DFT results

Compound & Symmetry & Case & Theory & Result & expt. \\
\hline
NbMo$_{2}$Si$_{6}$ & #21 & +2% isotropic strain within the (001) plane & r2SCAN & a-axis lattice constant 4.777 Å; b-axis length 8.215 Å; unit-cell edge length c 6.480 Å; mass density 5.921 g/cm3; average nearest-neighbor distance 2.542 Å; smallest first-neighbour distance of niobium 2.588 Å & - \\
CaSe & F-43m & - & r2SCAN & a-axis lattice constant 6.559 Å; mass density 2.802 g/cm3; average nearest-neighbor distance 2.840 Å; average bond length from Ca to its 4 closest atoms 2.840 Å & CaSe (cubic, Fm-3m): density = 3.8 g/cm³ (298 K) \\
CsKSb2SSe3 & P1 & -1.5% biaxial strain in the (001) plane & r2SCAN & a-axis lattice constant 6.823 Å; b-axis length 6.863 Å; unit-cell edge length c 7.149 Å; mass density 3.936 g/cm3; average nearest-neighbor distance 2.746 Å; smallest first-neighbour distance of cesium 3.488 Å & - \\
Hg$_{2}$Zn$_{3}$S$_{2}$Te$_{3}$ & #160 & +1% isotropic strain within the (10-10) plane & r2SCAN & a-axis lattice constant 4.239 Å; unit-cell edge length c 52.88 Å; mass density 6.262 g/cm3; average nearest-neighbor distance 2.511 Å; smallest first-neighbour distance of tellurium 2.630 Å; distance from tellurium to the furthest atom in its first coordination sphere 2.820 Å & - \\
W$_{2}$InGaO$_{8}$ & #44 & at p = 6 GPa & r2SCAN & a-axis lattice constant 6.526 Å; b-axis length 6.533 Å; unit-cell edge length c 6.212 Å; mass density 8.529 g/cm3; average nearest-neighbor distance 1.948 Å; smallest first-neighbour distance of oxygen 1.903 Å & - \\
MoN$_{2}$ & #194 & +1.6% axial strain in the [1-100] direction & r2SCAN & a-axis lattice constant 2.947 Å; unit-cell edge length c 7.708 Å; mass density 7.175 g/cm3; average nearest-neighbor distance 1.618 Å; smallest first-neighbour distance of nitrogen 1.382 Å; distance from nitrogen to the furthest atom in its first coordination sphere 1.382 Å & - \\
Nb2VCN2 & Cm & - & PBEsol & a-axis lattice constant 7.510 Å; b-axis length 2.911 Å; unit-cell edge length c 5.715 Å; mass density 7.558 g/cm3; average nearest-neighbor distance 2.123 Å; lattice parameter β (conventional cell) 103.2 deg & - \\
Ta2Ru & Fmmm & - & r2SCAN & a-axis lattice constant 4.495 Å; b-axis length 4.496 Å; unit-cell edge length c 9.782 Å; mass density 15.56 g/cm3; average nearest-neighbor distance 2.755 Å; average bond length from Ta to its 14 closest atoms 2.964 Å & - \\
La$_{3}$In$_{2}$ & #71 & - & r2SCAN & a-axis lattice constant 5.328 Å; b-axis length 7.440 Å; unit-cell edge length c 8.125 Å; mass density 6.665 g/cm3; average nearest-neighbor distance 3.135 Å; smallest first-neighbour distance of indium 2.958 Å & - \\
Al$_{2}$B$_{3}$N$_{5}$ & #44 & - & r2SCAN & a-axis lattice constant 2.759 Å; b-axis length 13.72 Å; unit-cell edge length c 4.001 Å; mass density 3.429 g/cm3; average nearest-neighbor distance 1.638 Å & - \\
TlTaF$_{6}$ & #166 & - & r2SCAN & a-axis lattice constant 7.754 Å; mass density 6.122 g/cm3; average nearest-neighbor distance 2.037 Å & - \\
TeO$_{2}$ & #46 & - & PBEsol & a-axis lattice constant 6.920 Å; b-axis length 13.07 Å; unit-cell edge length c 4.340 Å; mass density 5.400 g/cm3; average nearest-neighbor distance 1.900 Å & TeO2 (paratellurite, P41212): density = 6 g/cm³ (293 K) \\
BaBiBS$_{4}$ & #12 & - & r2SCAN & a-axis lattice constant 15.17 Å; b-axis length 6.268 Å; unit-cell edge length c 7.677 Å; mass density 4.503 g/cm3; average nearest-neighbor distance 2.208 Å; lattice parameter β (conventional cell) 101.3 deg & a = 14.989, b = 6.246, c = 7.559 Å (single crystal, 293 K, single-crystal diffraction, on the paper's own axes) \\
TeSe2 & C2 & +1.6% uniaxial strain along [010] & HSE06+D3 & a-axis lattice constant 7.963 Å; b-axis length 4.447 Å; unit-cell edge length c 5.198 Å; mass density 5.152 g/cm3; average nearest-neighbor distance 2.440 Å; smallest first-neighbour distance of selenium 2.381 Å & - \\
Ca$_{5}$TeSe$_{4}$ & #71 & at p = 0.5 GPa & r2SCAN & a-axis lattice constant 4.239 Å; b-axis length 6.024 Å; unit-cell edge length c 21.25 Å; mass density 3.942 g/cm3; average nearest-neighbor distance 2.961 Å; smallest first-neighbour distance of tellurium 3.012 Å & - \\
ZrSn$_{2}$S$_{4}$Se$_{2}$ & #8 & - & r2SCAN+D3(BJ) & a-axis lattice constant 13.65 Å; b-axis length 3.717 Å; unit-cell edge length c 8.958 Å; mass density 4.660 g/cm3; average nearest-neighbor distance 2.576 Å; lattice parameter β (conventional cell) 105.4 deg & - \\